First-principles data

| formula | space group | case | observed | functional | remark | result |
|---|---|---|---|---|---|---|
| NiSb | F-43m | - | NiSb (P63/mmc): volume 17.28 Å³/atom (diffraction) | rSCAN | - | volume 22.6 Å³/atom |
| hexagonal BN | - | uniaxial strain ε = +3% along [0001] | unstrained BN (hexagonal, P63/mmc): band gap 6.4 eV (approximate) | GW (G0W0@PBE) | - | calculated band gap 5.33 eV |
| 4H-Ge | P63/mmc | +2.25% biaxial strain in the (10-10) plane, other dimensions held | - | Tersoff (force field) | - | energy relative to the unstrained cell 12.95 meV/atom; mean in-plane stress, positive in tension 3.880 GPa |
| Y3ScSi6N8O6 | Cm | - | - | DFT-PBEsol | - | formation energy -2.19 eV/atom |
| TiMoGe | R3m | - | - | DFT-PBE | - | volume 17.8 Å³/atom |
| YCd4SbO4 | P4/mmm | at 7.5 GPa | - | DFT-PBE | - | volume 17.0 Å³/atom |
| ScN | Fm-3m | - | bulk modulus 221 GPa (powder, synchrotron XRD in a diamond anvil cell to 53.9 GPa) | DFT-r2SCAN | - | bulk modulus 214 GPa |
| PdCo3 | R-3m | - | - | AM05 | - | magnetic moment 1.40 μB/atom |
| ZnSiO3 | Pnma | - | ZnSiO3 (phase not stated): formation enthalpy -1263 kJ/mol, or -2.6171 eV/atom (298 K) | DFT-PBE | doubtful: it includes the strain energy of another functional's geometry | formation energy -1.97 eV/atom |
| Hf2GeSiTe2 | P-4m2 | - | - | DFT-PBEsol | doubtful | density of states within about 0.2 eV of the Fermi level 0.108 states/eV per atom |
| TiGeSiO6 | P2 | (001) in-plane biaxial strain of -1% | - | MACE-MPA-0 (machine-learned potential) | - | energy relative to the unstrained cell 1.351 meV/atom; mean in-plane stress, positive in tension -1.277 GPa |
| CaSb2TiS6 | R3 | - | - | PBEsol+U | - | electron effective mass 1.46 m_e |
| BiScO3 | P4mm | at 5 GPa | - | DFT-PBEsol | without LO-TO splitting | highest zone-center phonon 648 cm-1 |
| LiInNCl | R3m | - | - | DFT (LDA) | - | volume 14.8 Å³/atom |
| Nb6AsP5 | Imm2 | uniaxial strain ε = +2.4% along [010] | - | MACE-MPA-0 (machine-learned potential) | - | energy relative to the unstrained cell 7.305 meV/atom; uniaxial stress, positive in tension 6.030 GPa |
| MnFe2 | P-3m1 | (10-10) in-plane biaxial strain of -0.75% | - | DFT-PBE | - | magnetic moment 1.70 μB/atom |
| TaVSe5 | Pm | (001) in-plane biaxial strain of -1% | - | DFT (LDA) | - | calculated smallest direct gap 0.374 eV |
| KInClBr | P4mm | - | - | MACE-MPA-0 (machine-learned potential) | - | volume 30.9 Å³/atom |
| NiAs-type AlP | P63/mmc | -0.5% biaxial strain in the (0001) plane | - | DFT-PBE | - | lowest optical phonon at the zone centre (negative if imaginary) 188.3 cm⁻¹ |
| Al4HfZrC5 | R3m | (0001) in-plane biaxial strain of -2.4% | - | DFT-PBEsol | - | volume 11.4 Å³/atom |
| GeC | P6_3/mmc | - | - | rev-vdW-DF2 | - | volume 10.7 Å³/atom |
| Ce3ZrO8 | C2/m | - | - | DFT-PBEsol | - | mean distance from the Zr site to its 8 nearest neighbours 2.235 Å |
| Sc2Ge2S5 | P-3m1 | - | - | DFT (LDA) | - | calculated smallest direct gap 0.713 eV |
| Hf2ZrO6 | I4/mmm | at 4 GPa | - | DFT-r2SCAN | - | calculated band gap 4.10 eV |